Computed values

Formula; Space group; System; Theory; Remark; Top optical phonon [cm-1]; experiment
CaHfPt2Sn; I-4m2; -; HISS; without LO-TO splitting; 190; -
NaMgAuF6; P312; -; SevenNet-l3i5 (machine-learned potential); without LO-TO splitting; 410; -
SrCu2O2; I4_1/amd; uniaxial strain ε = -2% along [001]; DFT-r2SCAN; without LO-TO splitting; 631; -
PSeCl; P3m1; -; PET-OMat-S+D3(BJ) (machine-learned potential); without LO-TO splitting; 391; -
AuSn2; R-3m; -; PET-OMat-S (machine-learned potential); "doubtful: this method may have relaxed the cell to another structure than the given one; without LO-TO splitting"; 94; -
Mg2Ga2S5; P-3m1; -; PET-OMAD-S+D3(BJ) (machine-learned potential); without LO-TO splitting; 462; -
YRu2Ga3; P6/mmm; -; PET-MAD-S 1.6 (machine-learned potential); without LO-TO splitting; 283; -
MgZnHfO4; Imma; -; DFT-r2SCAN; without LO-TO splitting; 686; -
HfScAu8Zn2; P-1; pressure: 1.5 GPa; DFT-r2SCAN; without LO-TO splitting; 235; -
NbGaF6; R-3; -; DFT-r2SCAN; without LO-TO splitting; 667; -
Rb2HfBr4I2; C2/m; fixed Rb2TiBr4I2 cell; DFT-PBEsol; without LO-TO splitting; 200; -
CdZn2Se3; Imm2; pressure: 1 GPa; DFT-PBEsol; without LO-TO splitting; 226; -
Pb2HgSnTe4; P4mm; -; DFT-PBEsol; without LO-TO splitting; 111; -
monoclinic NiWO4; -; -2% equibiaxial strain in (001); DFT-PBEsol; "not the ground state; without LO-TO splitting"; 843; unstrained NiWO4 (P2/c): highest zone-centre phonon = 887 cm⁻¹ (powder, Raman scattering)
Ti3WPt2; P4/mmm; -; DFT-PBEsol; without LO-TO splitting; 298; -
LiBiOSe; P4/nmm; -; DFT-PBEsol; without LO-TO splitting; 461; -